Computed values

| compound | space group | method | calculated band gap [eV] | expt. |
|---|---|---|---|---|
| Ga₂NiSc₅ | Pbam | r²SCAN | 0.0 | - |
| Ni5Zn2Ge | I4/mmm | HSE | 0.0 | - |
| Tl2MoI4Cl2 | P-1 | HSE | 0.6 | - |
| magnesium metagermanate (MgGeO₃) | Pmma | HSE | 4.0 | MgGeO3 (Pbca): optical gap 5.68 eV (polycrystal, 295 K, diffuse reflectance) |